Q: What does DD-RSH-CAM give for niobium-site rhenium in tetragonal LaNbO₄ (1 out of 8) (remark: doubtful)?
A: The theoretical largest gap near EF is 4.074 eV.
When LaNbO4 (C2/c) is measured, the optical gap is 4.35 eV (from a fit that allows for excitons, at an unstated temperature, by diffuse reflectance, on a powder).

Q: What does AM05 give for the neutral tantalum vacancy in CaTa₂O₆ (space group C2/m) (periodic cell with 36 atoms)?
A: The net magnetic moment of the simulation cell (spin only) is 1 μ_B and the maximum spin magnetic moment on a single atom is 0.481 μ_B.

Task: estimate the r2SCAN+rVV10 result for a sheet of GeBi2S4 (space group R-3m) (1 layer).
Answer: E_form -0.4 eV atom⁻¹

Task: estimate the r2SCAN result for the neutral barium vacancy in Ba₂RuAlO₆ (space group Fm3̄m) (periodic cell with 30 atoms) (remark: not the ground state; doubtful: two programs disagree under PBEsol).
Answer: net magnetic moment of the simulation cell (spin only) 7.001 μ_B and maximum spin magnetic moment on a single atom 1.808 μ_B